{"formula": "LaKO2", "sg": "P63/mmc", "case": "under 1.5 GPa", "xc": "HSE06@PBE", "calculated lowest direct band-gap energy E_dir [eV]": 2.818}
{"formula": "NbCrCN", "sg": "P3m1", "xc": "DFT-PBE", "density of states within about 0.2 eV of the Fermi energy [states/eV per atom]": 0.485, "Fermi velocity averaged over the Fermi surface [10⁵ m/s]": 2.675}
{"formula": "In4PAs2Sb", "sg": "Pm", "case": "+1.5% biaxial strain in the (001) plane, other dimensions held", "xc": "DFT-PBEsol", "energy difference ΔE with respect to the unstrained lattice [meV/atom]": 4.924, "average in-plane stress (tensile positive) [GPa]": 1.781}
{"formula": "ZnO", "sg": "P63mc", "xc": "DFT-PBE", "volume per atom [A^3/atom]": 12.3}
{"formula": "BaMnSb2", "sg": "I4/mmm", "case": "-0.75% [110] uniaxial strain", "xc": "DFT-r2SCAN", "net magnetic moment μ [μ_B/atom]": 0.00}
{"formula": "Sc2GaAlO6", "sg": "Cm", "xc": "DFT (LDA)", "calculated E_gap [eV]": 3.87}
{"formula": "GeScGaS4", "sg": "R3m", "xc": "DFT (LDA)", "density of states within about 0.2 eV of the Fermi energy [states/eV per atom]": 0.257}
{"formula": "BaSb2", "sg": "P6/mmm", "xc": "DFT-PBEsol", "volume per atom [A^3/atom]": 34.6, "measured": "BaSb2 (P21/m): volume = 35.13 Å³/atom (diffraction)"}
{"formula": "AuO2", "sg": "Cmcm", "xc": "PBE+D3(BJ)", "crystal density [g cm⁻³]": 8.971, "average nearest-neighbour interatomic distance [angstrom]": 1.980, "a-axis length [angstrom]": 3.035, "lattice constant b [angstrom]": 10.81, "c-axis length [angstrom]": 5.167, "average Au-site bond length (4 nearest neighbors) [angstrom]": 1.981}
{"formula": "ZnSiN2", "sg": "P3m1", "case": "-1% [0001] uniaxial strain", "xc": "DFT-HSE06", "calculated lowest direct band-gap energy E_dir [eV]": 1.864}
{"formula": "Nd2NiO4", "sg": "I4/mmm", "case": "under 6 GPa", "xc": "DFT-PBE", "remark": "not the ground state", "change in cell volume [%]": -3.574}
{"formula": "Cd3HgSTe3", "sg": "P3m1", "xc": "Stillinger-Weber (force field)", "remark": "without LO-TO splitting", "highest Γ-point phonon frequency [cm-1]": 334}
{"formula": "PbZrO3", "sg": "P4mm", "case": "biaxial ε∥ = -0.75%, (100) plane", "xc": "DFT-PBE", "volume per atom [A^3/atom]": 14.8, "measured": "unstrained PbZrO3 (Pbam): volume = 14.27 Å³/atom (100 K, diffraction)"}
{"formula": "ScAlN2", "sg": "P3m1", "xc": "DFT-PBE", "lowest optical-branch frequency at the BZ center (negative for an imaginary mode) [cm-1]": 202.9, "average high-frequency dielectric constant": 5.858}
{"formula": "Na8CrO6", "sg": "P63cm", "xc": "PBE+U", "formation energy from the elements [eV/atom]": -1.71}
{"formula": "BiTeCl", "sg": "P63mc", "case": "biaxial ε∥ = +4.5%, (0001) plane", "xc": "GW (G₀W₀@PBE)", "calculated E_gap [eV]": 1.30, "measured": "BiTeCl (P63mc): band gap = 0.77 eV (an absorption edge that doping may raise slightly, at 5 K, by infrared transmission, on thin flakes)"}
{"formula": "LuAuSn", "sg": "F-43m", "case": "-1.6% uniaxial strain along [001]", "xc": "PET-OMAD-S (machine-learned potential)", "energy difference ΔE with respect to the unstrained lattice [meV/atom]": 1.953, "applied uniaxial stress (σ > 0 for tension) [GPa]": -1.644}
{"formula": "GeBi2Sb2Te7", "sg": "P3m1", "case": "biaxial ε∥ = +1.5%, (0001) plane", "xc": "GLLB-SC", "electron effective mass m* [mₑ]": 0.13}
{"formula": "KLiTa2O6", "sg": "R3", "case": "uniaxial ε_[0001] = +3%, ε⊥ = 0", "xc": "DFT-PBE", "calculated lowest direct band-gap energy E_dir [eV]": 2.725}
{"formula": "InGa2As3", "sg": "I-4m2", "case": "biaxial ε∥ = +2.4%, (001) plane", "xc": "GFN1-xTB (tight binding)", "remark": "without LO-TO splitting", "highest Γ-point phonon frequency [cm-1]": 227}
{"formula": "Ir2PdNiSi4", "sg": "Pm", "xc": "DFT-PBEsol", "crystal density [g cm⁻³]": 10.00, "average nearest-neighbour interatomic distance [angstrom]": 2.373, "a-axis length [angstrom]": 5.390, "lattice constant b [angstrom]": 3.413, "c-axis length [angstrom]": 5.973, "angle β between the conventional lattice vectors a and c [deg]": 90.36}
{"formula": "zinc-blende GaAs", "sg": "F-43m", "case": "sheared by +3% between the [110] and [001] axes", "xc": "GW (G₀W₀@PBE)", "calculated E_gap [eV]": 0.85, "measured": "unstrained GaAs (zincblende, F-43m): band gap = 1.42 eV (297 K, earlier measurement quoted from literature)"}
{"formula": "Ba2GdRu4Ge16", "sg": "I4/mmm", "xc": "PBE+U", "calculated band gap on the k-point mesh, which may exceed the true gap (0 if below 0.1 eV) [eV]": 0.00}
{"formula": "Sn2Ge3Se5", "sg": "C2/m", "case": "biaxial ε∥ = -2%, (001) plane", "xc": "DFT-PBEsol", "a-axis length [angstrom]": 13.19, "lattice constant b [angstrom]": 3.953, "c-axis length [angstrom]": 10.04, "crystal density [g cm⁻³]": 6.208, "average nearest-neighbour interatomic distance [angstrom]": 2.779, "shortest Sn–X distance (X in the first shell) [angstrom]": 2.865}
{"formula": "K2TiMoO6", "sg": "Amm2", "xc": "SevenNet-0 (machine-learned potential)", "remark": "without LO-TO splitting", "highest Γ-point phonon frequency [cm-1]": 787}
{"formula": "Y6ScInN8", "sg": "R-3m", "xc": "DFT-r2SCAN", "volume per atom [A^3/atom]": 14.0}
{"formula": "body-centered cubic Pb", "xc": "DFT-PBEsol", "density of states within about 0.2 eV of the Fermi energy [states/eV per atom]": 0.576, "Fermi velocity averaged over the Fermi surface [10⁵ m/s]": 13.47}
{"formula": "Sr2ZrSnO6", "sg": "C2/m", "case": "biaxial ε∥ = -0.75%, (001) plane", "xc": "DFT-PBE", "volume per atom [A^3/atom]": 13.9}
{"formula": "LaMnFeGe2", "sg": "I-4m2", "case": "+4.5% [110] uniaxial strain", "xc": "DFT-PBE", "remark": "doubtful", "average strain perpendicular to the loading direction [%]": -0.799}
{"formula": "Au2ZnSnTe4", "sg": "I-42m", "xc": "DFT-r2SCAN", "density of states within about 0.2 eV of the Fermi energy [states/eV per atom]": 0.122}
{"formula": "CoAs", "sg": "Pnma", "case": "biaxial ε∥ = +3%, (001) plane", "xc": "DFT-PBE", "volume per atom [A^3/atom]": 13.9, "measured": "unstrained CoAs (Pnma): volume = 13.52 Å³/atom (diffraction)"}
{"formula": "wurtzite InP", "sg": "P63mc", "xc": "WC", "remark": "doubtful: it includes the strain energy of another functional's geometry", "total energy with respect to the R-3m structure [meV/atom]": -95.53}